Computed values

Calculations on NaNbO<sub>3</sub> (sodium niobate) [P4mm, no. 99] with HSE06 yield a calculated electronic band gap of 3.09 eV. In experiments on NaNbO3 (orthorhombic perovskite, Pbcm), the band gap is 3.45 eV. Calculations on ordered Ga<sub>0.625</sub>In<sub>0.375</sub>N [P3m1, no. 156] with r2SCAN yield a ΔE<sub>f</sub> of -0.37 eV per atom. With PBEsol, we obtain for Pt<sub>2</sub>MnGa [Fm-3m, no. 225] a mean atomic volume of 14.4 Å³ per atom. Calculations on CaZn2As2 [P-3m1] with MACE-MPA-0 (machine-learned potential) yield a mean atomic volume of 21.6 Å³ per atom. Experimentally, CaZn2As2 (P-3m1) has a volume of 21.03 Å³/atom (diffraction). With LDA, we obtain for NbN (niobium nitride) [I4<sub>1</sub>md, no. 109] ((100) in-plane biaxial strain of +2%) a calculated lowest direct band-gap energy E<sub>dir</sub> of 0.517 eV. With LDA, we obtain for GeSi2N4 [Pm] a mean atomic volume of 10.9 Å³ per atom. Calculations on CoPd [R-3m, no. 166] with EAM (force field) yield a mean atomic volume of 13.2 Å³ per atom. With GLLB-SC, we obtain for GeSiN<sub>2</sub>O [Cc, no. 9] a conduction-band effective mass of 0.44 m0. Calculations on NaScSn2O6 [I-42m] with PBE yield a hole effective mass (harmonic mean over directions) of 1.098 m0. Calculations on Al<sub>2</sub>CdSe<sub>4</sub> [Fd-3m, no. 227] with PBEsol yield a conduction-band effective mass of 0.09 m0. Calculations on Al<sub>2</sub>AsN [P4/mmm, no. 123] with r2SCAN yield a calculated electronic band gap of 0.00 eV. With SevenNet-0 (machine-learned potential), we obtain for tetragonal Ba2FeMoO6 [P4/mmm] (P4/mmm order with 33% unlike pairs) a mean atomic volume of 13.9 Å³ per atom. As measured, Ba2FeMoO6 (Fm-3m) has a volume of 13.13 Å³/atom (diffraction). Calculations on diamond cubic Si [Fd-3m] with HSE06@PBE yield a calculated lowest direct band-gap energy E<sub>dir</sub> of 3.283 eV. In the lab, it shows a smallest direct gap of 3.37 eV (0 K, at Gamma point). With MEAM (force field), we obtain for Fe<sub>5</sub>Ni [C2/m, no. 12] (+1.2% [010] uniaxial strain) a strain energy of 0.443 meV atom⁻¹ and a uniaxial stress σ (positive in tension) of 0.993 GPa. With CHGNet 0.3.0 (machine-learned potential), we obtain for La<sub>2</sub>FeAlO<sub>6</sub> [P4/mmm, no. 123] (under 8 GPa) a mean atomic volume of 11.2 Å³ per atom. With GW (G0W0@PBE), we obtain for ordered AlP<sub>0.5</sub>As<sub>0.5</sub> [P3m1, no. 156] a calculated lowest direct band-gap energy E<sub>dir</sub> of 2.585 eV. Calculations on PtPdSi [P-62m] with PBE yield a lowest optical-branch frequency at the BZ center (negative for an imaginary mode) of 47.55 cm^-1. With RPBE, we obtain for Al<sub>2</sub>TaNbS<sub>8</sub> [C2, no. 5] ((001) in-plane biaxial strain of +3%) a conduction-band effective mass of 0.74 m0. Calculations on MgGePBi [R3m, no. 160] (+1.6% [1-100] uniaxial strain, lateral dimensions fixed) with PBE yield an avg. NN distance r<sub>NN</sub> of 2.713 angstrom, a minimum first-shell distance around Mg of 2.737 angstrom and a maximum distance from Mg to its first-shell neighbors of 2.737 angstrom. With PBE, we obtain for beta-zinc pyrovanadate [C2/m, no. 12] (under 6 GPa) a maximum distance from V to its first-shell neighbors of 1.757 angstrom and a relative volume change of -8.400 %. Calculations on Tb<sub>5</sub>NiSb<sub>9</sub> [P4/n, no. 85] with PBE yield a length of lattice vector a of 9.156 angstrom and a c lattice constant of 9.575 angstrom. Calculations on LaFeO<sub>3</sub> (lanthanum ferrite) [P3m1, no. 156] with LDA yield a magnetization M of 1.00 Bohr magnetons per atom. When LaFeO3 (orthorhombic perovskite, Pnma) is measured, the saturation moment per atom is 0.0088 μB (single crystal, in a saturating field, weak ferromagnetic moment of canted antiferromagnet, bulk). Calculations on TiNbO<sub>4</sub> [Cmmm, no. 65] with PBEsol yield a N(E<sub>F</sub>) of 0.625 states/eV per atom. Calculations on Zn2SnSiO6 [R3] with PBE+D3(BJ) yield a conduction-band effective mass of 0.25 m0. Calculations on YScSb<sub>4</sub> [Amm2, no. 38] ((100) in-plane biaxial strain of -3.6%) with PBE yield a density of electronic states g(E) within roughly 0.2 eV on either side of the Fermi level of 0.563 states/eV per atom. With SevenNet-l3i5 (machine-learned potential), we obtain for HfNb<sub>3</sub>O<sub>8</sub> [C2/m, no. 12] a ΔE<sub>f</sub> of -2.64 eV per atom. Calculations on 2H ε-gallium selenide with r²SCAN+rVV10 yield a calculated lowest direct band-gap energy E<sub>dir</sub> of 1.424 eV. Measurements on it find a smallest direct gap of 2.03 eV (ε, single crystal, 300 K, from excitonic lineshape fit to absorption edge, E perpendicular to c, optical absorption). Calculations on ordered AlP<sub>0.75</sub>As<sub>0.25</sub> [Amm2, no. 38] ((001) in-plane biaxial strain of -1%) with PBE (remark: without LO-TO splitting) yield a highest phonon wavenumber at q = 0 (without LO–TO splitting) of 422 cm^-1. Calculations on Zn<sub>3</sub>GaN [Pm-3m, no. 221] with PET-OMAD-S (machine-learned potential) yield a ΔE<sub>f</sub> of 0.33 eV per atom. Calculations on Fe<sub>3</sub>Co<sub>3</sub>Mg<sub>2</sub>C<sub>2</sub> [P4mm, no. 99] (+1% [110] uniaxial strain, lateral dimensions fixed) with SevenNet-0 (machine-learned potential) yield a strain energy of 0.745 meV atom⁻¹ and a uniaxial stress σ (positive in tension) of 2.162 GPa. Calculations on C (carbon) [Fmmm, no. 69] (+1% [100] uniaxial strain) with rev-vdW-DF2 yield a mean atomic volume of 8.9 Å³ per atom. In experiments on unstrained C (Fmmm), the volume is 8.74 Å³/atom (diffraction). Calculations on InBP<sub>2</sub> [P-4m2, no. 115] with HSEsol yield a calculated electronic band gap of 0.46 eV.